{"formula": "α-Ge", "lab value": "density 5.3267 g/cm³ (diamond, 300 K), cohesive energy 377 kJ/mol (heat of atomization)", "xc": "r²SCAN", "ρ [g/cm3]": 5.28, "formation energy with respect to competing phases [meV atom⁻¹]": 1, "cohesive energy E_c [eV/atom]": 3.88}
{"formula": "Ti₁₀Ta₅C₁₂", "sg": "No. 157", "xc": "r2SCAN, intrinsic part, bands filled at 300 K", "remark": "two meshes differ by 59", "σ_SH (r2SCAN, spin ∥ spin current) [ħ/e S/cm]": 50}
{"formula": "NiCoO2", "sg": "R-3m", "case": "temperature: 300, grain: 20", "xc": "Boltzmann equation in r2SCAN+U", "remark": "without scattering by spins", "Tr(κ_ph)/3 at 300 K from the phonon Boltzmann equation at the r2SCAN+U level [W m-1 K-1]": 24.27, "lattice thermal conductivity along the least conductive direction at 300 K (BTE, r2SCAN+U) [W m-1 K-1]": 23.00, "κ_lat anisotropy ratio (max/min) at 300 K from BTE calculations using r2SCAN with a Hubbard U correction": 1.16, "κ_l,avg at T = 300 K and grain size d = 20 nm from r²SCAN+U [W m-1 K-1]": 9.2}
{"formula": "Sc₅Si₉", "sg": "No. 38", "xc": "GGA-PBEsol", "ρ [g/cm3]": 3.44, "density of states at the Fermi energy [per eV per atom]": 0.35}
{"formula": "PtGeTe", "sg": "No. 198", "xc": "HSE", "computed minimum direct band gap [eV]": 0.82}
{"formula": "MgZnGe₂As₄", "sg": "No. 82", "case": "wavelength: 670, thickness: 2500, diameter: 30, bias: 5, gap: HSE06, bands: semilocal", "xc": "a photodiode's simulation (drift-diffusion, with HSE06's gap and AMSET on r2SCAN's bands)", "photodiode cut-off frequency [GHz]": 32.38, "QE at 670 nm [%]": 100, "bandwidth-efficiency product (BEP) [GHz]": 32.38, "saturation photocurrent per unit area [A/cm²]": 3357.6}
{"formula": "BiAs", "sg": "No. 62", "xc": "HSE06+D3", "volume [A^3/atom]": 25.9}
{"formula": "12H AlON polytypoid (Al₆O₃N₄)", "sg": "No. 194", "xc": "r²SCAN", "clamped-ion dielectric permittivity ε(∞)": 3.78, "frequency of the lowest Γ-point optical mode [cm-1]": 64, "ω_max(Γ) with LO–TO splitting [cm-1]": 973, "mean infrared-active phonon frequency [cm-1]": 312}
{"formula": "KTaO2", "sg": "R3m", "xc": "r²SCAN", "ρ [g/cm3]": 8.31, "formation energy with respect to competing phases [meV atom⁻¹]": 175, "cohesive energy E_c [eV/atom]": 5.90}
{"formula": "BiZnAlSe₄", "sg": "No. 126", "xc": "HSE", "computed band gap [eV]": 1.24}
{"formula": "TlAlSiO₄", "sg": "No. 173", "xc": "r²SCAN", "magnetic moment per atom [μB per atom]": 0.00}
{"formula": "hexagonal Li₂O₂", "case": "element: Li", "xc": "harmonic phonons in HSE06 (as a correction to r2SCAN's)", "one-dimensional root-mean-square displacement of lithium at 0 K (HSE06) [Å]": 0.0838, "one-dimensional root-mean-square displacement of lithium at 298 K (HSE06) [Å]": 0.111}
{"formula": "MgTiTeO6", "sg": "P42nm", "xc": "r2SCAN+U", "E_form [eV/atom]": -2.37}
{"formula": "MgAl₄", "sg": "No. 164", "case": "spin-orbit: if heavy", "xc": "r²SCAN", "logarithmic moment ω_log of the Eliashberg spectral function at the r2SCAN level, after any spin-orbit correction [meV]": 22.7, "clean-limit London penetration depth (r2SCAN, with any spin-orbit correction) [nm]": 24, "ξ_0 (clean limit, r2SCAN + any SOC correction) [nm]": 1578, "λ × mean-squared phonon energy from r2SCAN (SOC correction included, if any) [meV²]": 314}
{"formula": "Fe₂CrVO₆", "sg": "No. 146", "xc": "r2SCAN+U", "volume [A^3/atom]": 10.1}
{"formula": "(OF₂)(PF₅)", "sg": "No. 6", "xc": "HSE", "computed band gap [eV]": 6.19}
{"formula": "HfTiO₄", "sg": "No. 141", "lab value": "HfTiO4 (orthorhombic alpha-PbO2 type, disordered, Pbcn): formation enthalpy -2034 kJ/mol, or -3.513 eV/atom (powder, 298 K, oxide-melt solution calorimetry with tabulated oxide enthalpies)", "xc": "r²SCAN", "E_form [eV/atom]": -3.46}
{"formula": "ZnAl₃ON₃", "sg": "No. 156", "case": "temperature: 300, grain: 20", "xc": "Boltzmann equation in r2SCAN", "r2SCAN BTE lattice thermal conductivity at 300 K, averaged over x, y and z [W m-1 K-1]": 66.50, "average phonon linewidth-to-frequency ratio at 300 K from the Boltzmann transport equation with r2SCAN [%]": 0.50, "proportion of κ_L due to wave-like phonon tunnelling at 300 K (Boltzmann equation, r2SCAN) [%]": 0.00, "lattice thermal conductivity κ_L at 300 K with 20 nm grains (r2SCAN) [W m-1 K-1]": 14.3}
{"formula": "LaTi₇O₁₂", "sg": "No. 1", "xc": "r2SCAN+U", "max. atomic moment [μB]": 0.80, "J_s [T]": 0.37, "ferromagnetic stabilization energy relative to the lowest competing magnetic order [meV per magnetic atom]": 7}
{"formula": "Zn₄TeSe₃", "sg": "No. 215", "xc": "HSE", "computed minimum direct band gap [eV]": 2.13}
{"formula": "Tm₂O₃", "sg": "No. 167", "lab value": "Tm2O3 (Ia-3): shear modulus 69.4 GPa (on a polycrystal), Young's modulus 185 GPa (polycrystal, compiled measured moduli)", "xc": "r²SCAN", "shear modulus [GPa]": 76, "Young's modulus E [GPa]": 197}
{"formula": "YGe₃(101) surface", "sg": "No. 63", "xc": "r2SCAN+rVV10", "work function φ [eV]": 3.90}
{"formula": "RbBiO₃(310) surface", "sg": "No. 221", "xc": "r²SCAN", "E_surf [J/m^2]": 0.77}
{"formula": "YTcRu(011) surface", "sg": "No. 38", "xc": "r²SCAN", "E_surf [J/m^2]": 1.86}